Q: What does HSE06+D3(BJ) give for ruthenium incorporated on the gallium sublattice in 2H-GaS (1 in 16)?
A: The computed largest energy gap near the Fermi level is 0.453 eV and the computed electronic gap between occupied and empty levels is 0.000 eV.
Experiment gives undoped GaS (P63/mmc) a band gap of 2.5 eV.

Q: What does GGA-PBEsol give for FeCo5Ni12 (Cmmm)?
A: The magnetic moment per atom is 1.0 μB per atom.

Task: estimate the GGA-PBEsol result for the (010) surface of Mg2PtPd3 (Cmmm) (6.1 Å film).
Answer: surface energy γ 1.5 J/m2

Task: estimate the HSE result for the (100) Bi2Ti2Sr2OF2 surface (I4/mmm, tetragonal) (4.1 Å film).
Answer: computed direct band gap 0.703 eV

Task: estimate the r²SCAN result for a neutral germanium antisite on the titanium site (14-fold site) in IrTi6Ge2 (P-62m, hexagonal) (27-atom cell).
Answer: maximum host-atom displacement 0.111 Å

Task: estimate the r²SCAN result for the (100) CoLaBN surface (P4/nmm, tetragonal) (16.6 Å film).
Answer: DOS near EF (about ±0.2 eV) 0.230 states/eV per atom

Q: What does LDA give for oxygen incorporated on the nitrogen sublattice (next to 1 Al, 2 Ga and 1 In) in Al2Ga5InN8 (C222, orthorhombic) (1 in 16) (remark: doubtful: it includes the strain energy of another functional's geometry)?
A: The substitution energy E_sub is -0.7 eV.

Q: What does SG4 give for the (010) Mo3VNb surface (Cmcm, orthorhombic) (15.6 Å film)?
A: The DOS near EF (about ±0.2 eV) is 0.824 states/eV per atom.

Task: estimate the r²SCAN result for Al4Ga4P7As (P1, triclinic).
Answer: unit cell dimension a 3.876 Å, b 7.460 Å and unit-cell edge length c 12.07 Å

Q: What does LDA give for the (110) KHS surface (Pmc21, orthorhombic) (4.1 Å film)?
A: The CBM depth below vacuum is 1.6 eV.

Task: estimate the GGA-PBEsol result for Mg4ScZn5 (P4/mmm).
Answer: frequency of the lowest Γ-point optical mode (negative values denote imaginary frequencies) 64.87 cm^-1

Q: What does r2SCAN+SOC give for the (100) α-WB surface (I41/amd, tetragonal) (6.2 Å film) (remark: doubtful: it includes the strain energy of another functional's geometry)?
A: The surface energy γ is 3.7 J/m2.

Q: What does HSE give for Pb substituting for P in Cu3PSe4 (Pmn21) (1 in 4)?
A: The computed largest energy gap near the Fermi level is 0.630 eV and the computed electronic gap between occupied and empty levels is 0.000 eV.
As measured, undoped Cu3PSe4 (Pmn21) has a band gap of 1.35 eV (optical band gap).

Task: estimate the HSE result for YNa2KCl6 (R3, rhombohedral).
Answer: me* 0.45 mₑ

Task: estimate the MACE-MPA-0 (machine-learned potential) result for Co3FeTi12 (C2/m, monoclinic).
Answer: Voigt–Reuss–Hill shear modulus 49.75 GPa, aggregate Young's modulus Y (VRH) 132.8 GPa, ω_max(Γ) of the simulation cell 219.8 cm^-1, ΔH_mix relative to Ti3Fe (Immm) and Ti3Co (Immm) 1.179 meV per atom, Poisson's ratio from the Hill-averaged bulk and shear moduli 0.335 and vL (polycrystal) 5.940 km/s

Q: What does HSE give for the (001) Pd3Se4 surface (C2/m, monoclinic) (11.1 Å film)?
A: The computed Eg is 0.0 eV.